We ran PET-OMAD-S (machine-learned potential) on Pd₂AsPBr₂ (P2₁) (remark: doubtful: it relaxed to a cell whose proportions differ from the given one's by over 8%) and found that its average volume per atom is 20.5 A^3/atom.

We ran PET-OMat-S (machine-learned potential) on CoPt₂Ni (Pmmm) and found that its average volume per atom is 13.4 A^3/atom.

We ran r²SCAN+D3(BJ) on a sheet of BiSbSe2Te (two layers, parallel, Se over Te) and found that its calculated E_g^dir is 0.926 eV.

When ordered Hf₀.₅Zr₀.₅SSe (P3m1) (superlattice with 1/1 periodicity) is calculated with GW (G0W0@PBE), the calculated band gap is 1.09 eV.

When a two-dimensional (2D) nanosheet of In₂S₃ is calculated with PBE+D3, the conduction band minimum below the vacuum level is 5.76 eV.

We ran GW (G0W0@PBE) on NbO₂F (P4/mmm) and found that its calculated band gap is 2.10 eV. Experiment gives NbO2F (alloy, Pm-3m) a band gap of 3.2 eV.

When KTaO3 (Pm-3m) is calculated with DFT (PBEsol), the formation energy is -2.76 eV/atom. Experiment gives it a formation enthalpy of -1408 kJ/mol (perovskite, powder, calorimetry).

When Sb₂SSeI₂ (Pmn2₁) is calculated with PET-MAD-S 1.6+D3(BJ) (machine-learned potential), the average volume per atom is 31.0 A^3/atom.

We ran DFT (PBE) on CaLaBi (I4/mmm) (superlattice with 1/1 periodicity) (remark: doubtful: it includes the strain energy of another functional's geometry) and found that its formation energy is -0.75 eV/atom.

We ran DFT (PBE) on HfZrCN (P3m1) (superlattice with 4/4 periodicity) and found that its DOS within ~0.4 eV of E_F is 0.250 states/eV per atom.

We ran PET-MAD-S 1.6 (machine-learned potential) on Ge2NbSiC2Sn2 (P3m1) (1 + 1 superlattice) and found that its average volume per atom is 19.0 A^3/atom.

When LiAgPdO₂ (Imm2) is calculated with HSE06@PBE, the calculated band gap is 2.14 eV.

We ran PBEsol+D3 on a two-dimensional (2D) nanosheet of BiSbSeTe₂ (remark: doubtful) and found that its conduction band minimum below the vacuum level is 4.51 eV.

When hexagonal InGaO₃ is calculated with DFT (LDA), the average electron effective mass is 0.21 mₑ.

We ran DFT (PBE) on tetragonal PbTiO₃ (P4mm) and found that its ρ is 7.149 g/cm^3, its average nearest-neighbour interatomic distance is 1.990 Å, its unit-cell edge length a is 3.840 Å, its c lattice constant is 4.773 Å and its mean separation ⟨d⟩ between lead and its 12 closest neighbors is 2.929 Å. Measurements on PbTiO3 (P4mm) find a density of 7.9 g/cm³ (single crystal) and a = 3.897 Å (tetragonal perovskite, ceramic, X-ray diffraction).

We ran PBE+D3(BJ) on a two-dimensional (2D) nanosheet of AsSbSe₂Te (double layer, interlayer rotation 180°, Se at the As top site) (remark: doubtful) and found that its ionization potential is 5.26 eV.